Computed values

formula, space group, system, method, remark, result, observed
Cd7HgS6Se2, P3m1, -, DFT (LDA), doubtful: it includes the strain energy of another functional's geometry, formation enthalpy -0.58 eV/atom, -
Sn9Si2C, P3m1, -2.4% uniaxial strain along [1-100], DFT-r2SCAN, -, V/N 28.8 A^3/atom, -
Ca2CrAs3, P-1, -, MACE-MPA-0 (machine-learned potential), without LO-TO splitting, highest optical phonon frequency at Γ 313 cm^-1, -
Pt3CuAl4, Pmmm, -, DFT-r2SCAN, -, density of states within about 0.2 eV of the Fermi energy 0.236 states/eV per atom, -
ZrCrPt6, P4/mmm, -, BEEF-vdW, doubtful: it includes the strain energy of another functional's geometry, formation enthalpy -0.58 eV/atom, -
BaCoO2, Cmme, +1.5% biaxial strain in the (010) plane, TM, -, maximum site-projected spin moment 2.387 μ_B, -
Ti2VTe4, P-1, +2.4% biaxial strain in the (001) plane, CHGNet 0.3.0 (machine-learned potential), -, V/N 24.7 A^3/atom, -
CrRh2Ge, I4/mmm, -, MS0, -, calculated band gap 0.00 eV, -
GeIn4STe6, P-3m1, -, vdW-DF3-opt1, -, formation enthalpy -0.24 eV/atom, -
HfRuBr6, P-31m, -, rev-vdW-DF2, -, average electron effective mass 1.46 m0, -
In8P3Sb5, Cm, Cm order with 29% unlike pairs, r2SCAN50, doubtful: it includes the strain energy of another functional's geometry, total energy with respect to the Cm configuration with 54% unlike-atom pairs 8.821 meV/atom, -
C10H10Cl4N2Zn, P21/c, -, rVV10, doubtful, harmonic average of the effective mass of holes over crystal directions 4.281 m0, -
Nb3Al2Mo4, P-3m1, "ε_[1-100] = -3%, uniaxial", PET-MAD-S 1.6 (machine-learned potential), -, V/N 16.1 A^3/atom, -
TiNbRu3Al3, Pmm2, -, DFT-r2SCAN, -, formation enthalpy -0.45 eV/atom, -
1T-VTe2, -, ferromagnetic, r2SCAN+D3(BJ), -, V/N 25.5 A^3/atom, VTe2 (C2/m): volume 24.47 Å³/atom (diffraction)
Fe4InGaN2, P-6m2, -, MACE-MPA-0 (machine-learned potential), -, lowest q = 0 optical phonon frequency ν_opt (minus sign if imaginary) 57.35 cm^-1, -
AgCo4Ni3, P3m1, -, PET-OMat-S (machine-learned potential), -, V/N 11.7 A^3/atom, -
CdTiO3, Pnma, "ε_[001] = +1.6%, uniaxial", DFT-r2SCAN, -, lowest photon energy hν with α ≥ 10 μm⁻¹ 2.985 eV; reflectance R at λ = 589 nm 21.71 %; real part of the complex refractive index at 589 nm 2.745; absorption index k at 589 nm 0.000; real part of the complex refractive index at 193 nm 1.798; absorption index k at 193 nm 1.187, -
Ge2MgSSe2, P-3m1, -, B1WC, -, calculated smallest valence-to-conduction band gap at the same k-point 0.984 eV, -
Ti2Ir2Co2ZnAl, P-4m2, -, r2SCAN+rVV10, -, formation enthalpy -0.73 eV/atom, -
Fe3B, Pnma, "+1.5% [001] uniaxial strain, lateral dimensions fixed", DFT-HSE06, -, density of states within about 0.4 eV of the Fermi energy 0.324 states/eV per atom; spin polarization near E_F -30.00 %; maximum site-projected spin moment 3.077 μ_B, -
LiH3O2, C2/m, +0.75% equibiaxial strain in (001), HSE06+D3, -, maximum distance from O to its first-shell neighbors 1.003 Å; strain perpendicular to the (001) plane -0.763 %, -
V3C, Cmcm, -, GFN1-xTB (tight binding), doubtful: it relaxed to a cell whose proportions differ from the given one's by over 8%, V/N 11.6 A^3/atom, -
Cd5HgSSe5, P3m1, -, PET-MAD-S 1.6 (machine-learned potential), -, single-crystal elastic constant C44 13.71 GPa; polycrystalline Poisson's ratio ν (Hill average) 0.351; longitudinal wave velocity of the polycrystalline aggregate 3.495 km s⁻¹; transverse elastic wave velocity in the polycrystal 1.673 km s⁻¹; Debye characteristic temperature from elastic data 183.6 K, -
V4FeIr5, P4/mmm, -, DFT-PBEsol, -, V/N 13.3 A^3/atom, -
CsRbH2, P4/mmm, +2.4% equibiaxial strain in (110), DFT-PBEsol, -, V/N 24.8 A^3/atom, -
Nb3AsS6, P21/m, -, rev-vdW-DF2, -, formation enthalpy -0.89 eV/atom, -
In2TiBr2I4, C2/m, at the lattice parameters of In2ZrBr2I4, DFT-HSE06, doubtful, harmonic average of the effective mass of holes over crystal directions 0.835 m0, -
Ru2CoNi2Al3, R3m, "ε_[1-100] = +3%, uniaxial", DFT-r2SCAN, -, net spin moment 0.37 Bohr magnetons per atom, -
Mg2Pd2TeSeO12, C2, -, DFT (LDA), -, harmonic average of the effective mass of holes over crystal directions 2.534 m0, -
ScY6GaN8, P3m1, -, DFT-PBEsol, -, lowest photon energy hν with α ≥ 10 μm⁻¹ 2.265 eV; reflectance R at λ = 589 nm 26.16 %; real part of the complex refractive index at 589 nm 3.041; absorption index k at 589 nm 0.381; real part of the complex refractive index at 193 nm 2.306; absorption index k at 193 nm 1.446, -
CePt4In, F-43m, "ε_biax = +2% in the (001) plane, all other strains zero", OFR2, -, calculated band gap 0.00 eV, "unstrained CePt4In (cubic, F-43m): band gap 0 eV (a metal, no gap)"